Crystal & Space group & Functional & Bulk modulus B [GPa] & experiment \\
\hline
CaSr$_2$Sb$_2$ & P$\bar{3}$m1, No. 164 & GGA-PBEsol & 34 & - \\
KAlSiO4 & I-4 & GGA-PBEsol & 55 & KAlSiO4 (P63): bulk modulus = 58.6 GPa (powder, synchrotron X-ray diffraction to 6.1 GPa at room temperature) \\
Pd$_3$RuSi$_8$ & Pm$\bar{3}$m, No. 221 & GGA-PBEsol & 156 & - \\
Ga3P2Sb & Imm2 & r2SCAN meta-GGA & 74 & - \\